DFT results

| compound | symmetry | case | functional | calculated band gap [eV] | experimental value |
|---|---|---|---|---|---|
| Mg$_2$Cd$_3$Se$_2$Te$_3$ | Imm2, No. 44 | at 2 gigapascals | HSE06 | 2.04 | - |
| CdBe$_3$S$_3$Se | Pmm2, No. 25 | +1.5% axial strain in the [100] direction | DD-RSH-CAM | 4.15 | - |
| WReS3Te | P3m1 | - | HISS | 0.00 | - |
| PbZn$_2$SeTe$_2$ | P3m1, No. 156 | - | HISS | 0.00 | - |
| Nb$_2$AsP | Pc, No. 7 | applied [100]–[010] shear of +5.4% | vdW-DF3-opt1 | 0.00 | - |
| Ti$_3$C$_2$P | P6$_3$/mmc, No. 194 | - | HSE12s | 0.00 | - |
| B1 barium oxide | - | - | GW (G0W0@PBEsol) | 3.20 | band gap 4.0 eV (rocksalt) |
| In3AlBi4 | Pm | keeping the In3AlSb4 lattice | PBEsol | 0.00 | - |
| BeS (beryllium sulfide) | P4/nmm, No. 129 | keeping the BeSe lattice | r2SCANh | 4.69 | unstrained BeS (F-43m): band gap 5.5 eV |
| BaAgSi | P63/mmc | on the lattice of BaCuSi | HSE12s+SOC | 0.00 | - |
| PbGeTe4 | I422 | - | sX-LDA | 0.00 | - |
| CaCdHgF$_6$ | Imm2, No. 44 | - | HSE06 | 4.58 | - |
| Ga3AlN2Sb2 | Cm | - | HISS+SOC | 0.00 | - |
| Mg$_3$ZnO$_4$ | P-6m2, No. 187 | at 1.5 gigapascals | Hartree-Fock | 12.81 | - |
| Li$_2$PdAl | F-43m, No. 216 | - | optPBE-vdW | 0.00 | - |
| Ru$_3$Co$_2$Al$_5$ | P2/m, No. 10 | - | r2SCAN+rVV10 | 0.00 | - |
| MgWSe4 | C2/c | - | HSEsol | 0.56 | - |
| ScInN$_2$ | R3m, No. 160 | +1.5% axial strain in the [0001] direction | evGW@r2SCAN | 2.26 | - |
| Mg$_2$Ge (magnesium germanide) | Pnma, No. 62 | - | HSE06 | 0.00 | Mg2Ge (Fm-3m): band gap 0.57 eV (optical indirect gap) |
| Lu$_3$Bi$_2$SbO$_6$ | C2/m, No. 12 | - | r2SCAN | 0.00 | - |
| Cs3Rb2LiSb2 | R-3m | - | GW (G0W0@PBEsol) | 1.53 | - |
| Sr2Ni2Ru2Si3Ge | C2 | -1.5% biaxial strain in the (001) plane | PBEsol | 0.00 | - |
| RhCo$_2$Al$_4$ | R-3m, No. 166 | - | HSE06 | 0.00 | - |
| Sn2S2SeTe | P3m1 | +1% uniaxial strain along [1-100], other dimensions held | rVV10 | 0.00 | - |